Calculated properties

InCu₂AlO₄ in C2/m, #12 / DFT-LDA / E_f -1.76 eV/atom
Mn₂ZnTe₄ in Fd-3m, #227, ε_biax = -0.8% in the (110) plane / DFT (PBE) / electronic density of states near the Fermi level (within about 0.4 eV) 0.487 states/eV per atom / spin polarisation near the Fermi level 38.12 % / highest spin moment of any atom 3.668 μ_B / strain-induced change in total energy 0.975 meV/atom / average in-plane stress (σxx + σyy)/2 (tensile > 0) -0.606 GPa
CSi3O8 in Fmm2 / DFT (PBE) / CBM effective mass 0.63 mₑ
Na₃Cl₂Br in P-6m2, #187, ε_biax = -3% in the (0001) plane / DFT (PBEsol) / cell length a 3.825 Å / cell parameter along the c axis 10.65 Å / ρ_calc 2.704 g/cc / average nearest-neighbour interatomic distance 2.810 Å / d_min(Cl–first shell) 2.785 Å / distance from chlorine to the furthest atom in its first coordination sphere 2.830 Å
Cu₈Cs₃Se₆ in C2/m, #12, ε_biax = +0.5% in the (001) plane / DFT (PBEsol) (remark: doubtful) / electronic density of states near the Fermi level (within about 0.4 eV) 0.236 states/eV per atom
ZrSi₂N₄ in I-42d, #122 / LAK (remark: doubtful: it includes the strain energy of another functional's geometry) / E_f -1.29 eV/atom
Al₈Cr₄Eu in I4/mmm, #139 / PBE+U / net spin moment 0.30 μ_B/atom
nickel arsenide in F-43m, #216 / PET-OMat-S (machine-learned potential) / mean atomic volume 18.4 Å3/atom [observed: NiAs (P63/mmc): volume = 14.07 Å³/atom (diffraction)]